Calculated properties

We ran r²SCAN on triclinic cupric tungstate (under biaxial strain of +2.4% in the (001) plane) and found that its electronic density of states near the Fermi level (within about 0.4 eV) is 0.357 states/eV per atom, its ΔE vs. the undeformed cell is 8.106 meV atom⁻¹ and its mean in-plane stress (negative in compression) is 4.893 GPa. We ran SevenNet-0 (machine-learned potential) on FeSn$_{2}$ (iron distannide) (Fddd) and found that its volume per atom is 18.7 Å³/atom. In experiments on FeSn2 (I4/mcm), the volume is 18.92 Å³/atom (295 K, diffraction). When C10H8Cl2F2N2Pt (P-1) is calculated with r2SCAN+D3(BJ)-ATM+SOC, the electron band mass is 2.65 m_e. We ran HSE on HfTi2Cr2N5 (R-3m) (remark: not the ground state) and found that its net spin moment is 0.35 Bohr magnetons per atom.